crystal, space group, case, theory, remark, result, measured
Al2Cu, P4/mmm, -, MACE-MPA-0 (machine-learned potential), -, volume 16.6 Å³/atom, Al2Cu (I4/mcm): volume = 14.96 Å³/atom (diffraction)
Zr3SnO8, Pm-3m, -, MACE-MPA-0 (machine-learned potential), -, enthalpy of formation -2.99 eV atom⁻¹, -
CdCl2, R-3m, +1.5% biaxial strain in the (0001) plane, PET-OMat-S+D3(BJ) (machine-learned potential), -, volume 25.6 Å³/atom, unstrained CdCl2 (R-3m): volume = 24.94 Å³/atom (diffraction)
hexagonal close-packed magnesium metal, -, (11-20) in-plane biaxial strain of -2.4%, PBEsol, without LO-TO splitting, maximum zone-center phonon frequency (no LO-TO splitting) 275 cm-1, "unstrained Mg (hcp, P63/mmc): highest zone-centre phonon = 7.23 THz, or 241 cm⁻¹ (290 K, Γ3+ mode, from force-constant fit to measured phonon data)"